Calculated properties

Calculations on NbWMo in Fmm2 with DFT-PBE yield a D(E) averaged from about 0.2 eV below to about 0.2 eV above EF of 0.487 states/eV per atom and a mean Fermi speed of 8.042 10⁵ m/s.
With PET-MAD-S 1.6 (machine-learned potential), we obtain for MgGeSn2N4 in I-4 a volume of 14.2 Å³ per atom.
With DFT-PBE, we obtain for Ba2BiNbO6 in Amm2 a calculated band-gap energy of 1.11 eV. Experiment gives Ba2BiNbO6 (double perovskite, R-3) a band gap of 2.8 eV (film, 300 K, UV-vis-NIR absorption).
Calculations on Li5Sn7 in I4mm with vdW-DF yield a D(E) averaged from about 0.4 eV below to about 0.4 eV above EF of 0.454 states/eV per atom.
Calculations on Hf5TaCN5 in P3m1 (at 8 GPa) with DFT-PBE yield a D(E) averaged from about 0.4 eV below to about 0.4 eV above EF of 0.284 states/eV per atom.
Calculations on TaNbN2 in P-3m1 (P-3m1 order with 12% unlike pairs) with PET-MAD-S 1.6 (machine-learned potential) yield a formation energy from the elements of -1.30 eV atom⁻¹.
Calculations on a sheet of SnSb2Te4 (+0.8% biaxial strain in its plane) with DFT (r2SCAN) yield a valence band maximum below the vacuum level of 5.14 eV.
With DFT-PBE, we obtain for ordered Zr0.5Ti0.5O2 in I-4m2 (-1.6% (001) biaxial strain) an a of 3.857 Å, a lattice parameter c of 10.49 Å, a density of 4.322 g cm⁻³, a mean NN distance of 1.991 Å, a shortest center-to-vertex distance in the Zr coordination polyhedron of 2.026 Å and a longest Zr–X distance (X = first-shell neighbor) of 2.211 Å. Experimentally, unstrained Zr0.5Ti0.5O2 (orthorhombic, Pbcn) has a density of 5.15 g/cm³ (theoretical density from unit cell).
Calculations on 3R-CaGe2 with MACE-MPA-0 (machine-learned potential) yield an E − E(P63mc) of -15.52 meV per atom.
With PET-OMAD-S (machine-learned potential), we obtain for ordered CdGe0.5Si0.5N2 in P21 a Hill shear modulus of 77.58 GPa, a Young's modulus (Voigt–Reuss–Hill average) of 201.4 GPa, a ν (Hill average) of 0.298, a vL (polycrystal) of 6.506 km s⁻¹, a polycrystalline shear wave velocity of 3.488 km s⁻¹ and a θD from the mean sound velocity of 500.8 K.
With DFT-PBEsol, we obtain for ordered Ga0.75Al0.25P0.25As0.75 in Cm (ε_biax = +2.4% in the (010) plane, all other strains zero) an electron band mass of 0.05 m_0.
Calculations on a nanosheet of ordered W0.5Mo0.5Se2 (+1.2% in-plane uniaxial strain perpendicular to the shortest lattice vector) with DFT-PBE yield a valence band maximum below the vacuum level of 5.14 eV.
With LAK, we obtain for clinopyroxene CaCoSi2O6 (in the ferromagnetic phase) a magnetic moment of 0.30 Bohr magnetons per atom.
With DFT-PBEsol, we obtain for Mn2ZnAl in P4/mmm (shear strain of +1.5% between the [110] and [001] directions) a D(E) averaged from about 0.2 eV below to about 0.2 eV above EF of 0.691 states/eV per atom, a mean Fermi speed of 3.746 10⁵ m/s, a spin polarization ratio near the Fermi energy of -46.40 %, a maximum local spin moment of 2.448 μ_B, an E_strained − E_unstrained of 1.134 meV per atom and a σ_shear of 1.916 GPa.
With SCAN, we obtain for ReW2O9 in P-3m1 (-3% uniaxial strain along [11-20]) a calculated band-gap energy of 0.00 eV.
With DFT (r2SCAN), we obtain for Ge2SSe in P4/nmm a formation energy from the elements of -0.15 eV atom⁻¹.
With DFT (r2SCAN), we obtain for ordered In0.5Ga0.5AlS3 in P-3m1 an electron band mass of 0.48 m_0.
Calculations on ordered W0.5Mo0.5O3 in P4cc (-1.6% (001) biaxial strain) with DFT-PBE yield a calculated smallest direct gap of 0.960 eV.
Calculations on Ti3Pb in P63/mmc with DFT-PBEsol yield a density of 8.111 g cm⁻³, a mean NN distance of 2.880 Å, an a of 5.911 Å, a lattice parameter c of 4.747 Å and an average nearest-neighbor distance at the 12-coordinate Pb site of 2.957 Å.
Calculations on MnRu2CoGe2 in P3m1 (in the MnFe2CoGe2 lattice) with vdW-DF-cx yield a calculated band-gap energy of 0.00 eV.
Calculations on Fe4Co in Fmmm (+1% biaxial strain in the (001) plane) with DFT-PBEsol yield an a of 2.822 Å, a length of lattice vector b of 4.004 Å, a lattice parameter c of 19.68 Å, a density of 8.429 g cm⁻³, a mean NN distance of 2.418 Å and a shortest center-to-vertex distance in the Co coordination polyhedron of 2.410 Å.
With DFT-PBE, we obtain for PtAgCuNi in Pmmm (remark: doubtful) a maximum local spin moment of 0.253 μ_B.
With DFT-PBEsol, we obtain for a sheet of SnHfS2Se2 a formation energy from the elements of -0.84 eV atom⁻¹.
Calculations on Cs3BiSbBr9 in P3m1 (+2.25% shear strain between [11-20] and [1-100]) with DFT-PBEsol yield a mean NN distance of 3.000 Å, a shortest center-to-vertex distance in the Sb coordination polyhedron of 2.653 Å and a longest Sb–X distance (X = first-shell neighbor) of 2.928 Å.